| crystal | symmetry | system | method | remark | result | experiment |
|---|---|---|---|---|---|---|
| TaZrW$_2$C$_4$ | #10 | - | r2SCAN | - | elastic Debye temperature 605.3 K | - |
| Hf$_4$Zr$_4$Mo$_3$WIr$_4$ | #215 | -1.5% biaxial strain in the (001) plane | HSE06 | - | calculated band gap 0.0 eV | - |
| rutile GeO2 | P42/mnm | +0.5% uniaxial strain along [100] | PBEsol | - | lowest optical phonon at the zone centre (negative if imaginary) 151.9 cm⁻¹; mean electronic relative permittivity 4.409; long-wavelength refractive index (mean over directions) 2.100 | unstrained GeO2 (P42/mnm): electronic permittivity 4.4 (along c); unstrained GeO2 (tetragonal, rutile, P42/mnm): refractive index 2.05 |
| Mn$_4$NiC$_2$As | #187 | +1.6% biaxial strain in the (11-20) plane, other dimensions held | PBEsol | - | net moment 1.1 μB per atom | - |
| SbVO$_4$ | #36 | on the lattice of SbNbO4 | B3LYP | - | calculated band gap 3.4 eV | - |
| C$_7$H$_4$BrNO | #4 | - | HSE06+D3 | doubtful | mean electron mass 5.21 electron masses | - |
| MnFe8Co3Pd4 | P4mm | - | HSE06 | - | net moment 2.1 μB per atom | - |
| AgCu$_2$PSe$_4$ | #121 | - | r2SCAN | - | calculated smallest direct gap 0.543 eV | - |
| AlGeTe$_3$ | #162 | on the lattice of InGeTe3 | HSE06 | - | calculated smallest direct gap 1.513 eV | - |
| SnPd$_2$SeS$_2$ | #12 | - | PBEsol | - | volume 19 Å³ per atom | - |
| La$_4$Tl$_3$ | #148 | - | PET-MAD-S 1.6 (machine-learned potential) | - | bulk modulus 46 GPa | - |
| silicon carbide (SiC) | #156 | +2% biaxial strain in the (11-20) plane | r2SCAN50 | - | calculated band gap 5.0 eV | unstrained SiC (4H, P63mc): band gap 3.26 eV (300 K) |